Calculated properties

Ba₃STe₂ (space group I4/mmm) was studied in DFT-r2SCAN, where its atomic volume equals 40.5 Å^3/atom.

FeInBr₆ (space group P1̄) was studied in MS1 (remark: doubtful: it includes the strain energy of another functional's geometry), where its enthalpy of formation equals -0.65 eV/atom.

Au₇Ni (space group Fm3̄m) was studied in LAK, where its DOS within ~0.2 eV of EF equals 0.339 states/eV per atom.

As measured, LaAlO3 (R-3c) has a volume of 11.05 Å³/atom (diffraction). rhombohedral LAO was studied in r2SCAN+SOC, where its atomic volume equals 10.9 Å^3/atom.

Within LDA (VWN), Pt2CuIn (space group Fm-3m) (remark: doubtful: it includes the strain energy of another functional's geometry) is found to have an E − E(I4/mmm) of 84.86 meV per atom.

MgScIrSi (space group F-43m) was studied in DFT-PBEsol, where its incompressibility equals 147 GPa.

Within rMS-RPBEl, Ti5MoCo4 (space group P4/mmm) (-0.75% biaxial strain in the (110) plane) is found to have a DOS within ~0.2 eV of EF of 0.978 states/eV per atom.

zincblende beryllium selenide (space group F4̄3m) was studied in DFT-r2SCAN, where its atomic volume equals 17.2 Å^3/atom.

GaAlW₂S₈ (space group Cm) was studied in SevenNet-0 (machine-learned potential), where its atomic volume equals 20.1 Å^3/atom.

CIN (space group R3m) (at a pressure of 2 GPa) was studied in r2SCAN+D3(BJ), where its wavenumber of the lowest-lying optical phonon at the Brillouin zone centre (negative if imaginary) equals 162.3 cm-1.

Within DFT-r2SCAN, SrLa2AlO (space group P4/mmm) is found to have an a of 5.064 Å, a cell length c of 5.081 Å, a calculated density of 5.204 g/cm3 and an average nearest-neighbor distance of 2.744 Å.

Pd₅Mg (space group Cmmm) (at a pressure of 1.5 GPa) was studied in DFT-PBEsol, where its computed energy gap equals 0.00 eV.

Within DFT (LDA), HgCu₂SiSe₂Te₂ (space group C2) (remark: doubtful: it includes the strain energy of another functional's geometry) is found to have an enthalpy of formation of -0.17 eV/atom.

Within GFN1-xTB (tight binding), Al₂Ga₂InP₅ (space group I4̄m2) is found to have an atomic volume of 22.7 Å^3/atom.

AlTe (space group Fm-3m) was studied in PBEsol+D3(BJ) (remark: doubtful: it includes the strain energy of another functional's geometry), where its E − E(R3m) equals 6.04 meV per atom.

Within optB88-vdW, PdNi₅Hf₃Mg₃ (space group Cmm2) (remark: doubtful: it includes the strain energy of another functional's geometry) is found to have an enthalpy of formation of -0.45 eV/atom.

Within r2SCAN+SOC, α-manganese selenide (space group Fm3̄m) (remark: not the ground state) is found to have a magnetic moment of 2.50 Bohr magnetons per atom.

AlAg₆ (space group C2/m) was studied in MACE-MPA-0 (machine-learned potential), where its G_Hill equals 22.54 GPa, its VRH Young's modulus equals 62.02 GPa, its Poisson's ratio νH in the Hill approximation equals 0.376, its polycrystalline longitudinal sound velocity equals 3.526 km s⁻¹, its S-wave velocity of the polycrystalline material equals 1.573 km s⁻¹ and its Debye temperature from elastic wave velocities equals 203.3 K.

Within DFT-r2SCAN, Mn₂HgCd₃Te₆ (space group P3m1) (in the Cd₃HgZn₂Te₆ lattice) is found to have a largest atomic spin magnetic moment of 4.556 Bohr magnetons.

V₂W (space group I4₁/amd) was studied in DFT-r2SCAN, where its DOS within ~0.4 eV of EF equals 0.589 states/eV per atom.

Ta₅Sc (space group Cmmm) was studied in DFT-r2SCAN, where its atomic volume equals 18.7 Å^3/atom.

Within DFT-r2SCAN, tantalum nitride (space group P6̄2m) (-0.8% equibiaxial strain in (0001)) is found to have a wavenumber of the lowest-lying optical phonon at the Brillouin zone centre (negative if imaginary) of 150.7 cm-1.

LaIrH6 (space group R-3m) (+1.2% biaxial strain in the (11-20) plane) was studied in HISS, where its computed energy gap equals 3.97 eV.

Within DFT-PBEsol, AlYO₂S (space group P4mm) is found to have a conduction-band effective mass of 0.44 m0.

Within PET-OMAD-S (machine-learned potential), CrB-type vanadium monoboride (space group Cmcm) (-1.2% equibiaxial strain in (100)) (remark: without LO-TO splitting) is found to have a highest optical phonon frequency at Γ of 809 cm-1.

ZnCu₄Ge₂ (space group P4/mmm) was studied in vdW-DF3-opt2 (remark: doubtful: it includes the strain energy of another functional's geometry), where its enthalpy of formation equals 0.09 eV/atom.

MoVSi (space group Ima2) was studied in DFT-HSE06 (remark: doubtful: it includes the strain energy of another functional's geometry), where its enthalpy of formation equals -0.42 eV/atom.

Cs3TaO2S2 (space group Imm2) (at 0.5 GPa) was studied in DFT-r2SCAN, where its maximum first-shell bond length around oxygen equals 1.804 Å and its ΔV/V equals -6.834 %.

Within DFT (LDA), InK₃Br₄ (space group I4/mmm) (+2.4% equibiaxial strain in (001)) is found to have a computed lowest direct bandgap of 2.243 eV.

Within DFT-PBEsol, cubic dizirconium carbide is found to have an atomic volume of 16.9 Å^3/atom.

ZnCdMg₂O₄ (space group P4mm) was studied in DFT-r2SCAN, where its conduction-band effective mass equals 0.29 m0.

Within PET-MAD-S 1.6 (machine-learned potential), BaCu2Si (space group P63/mmc) is found to have an enthalpy of formation of -0.30 eV/atom.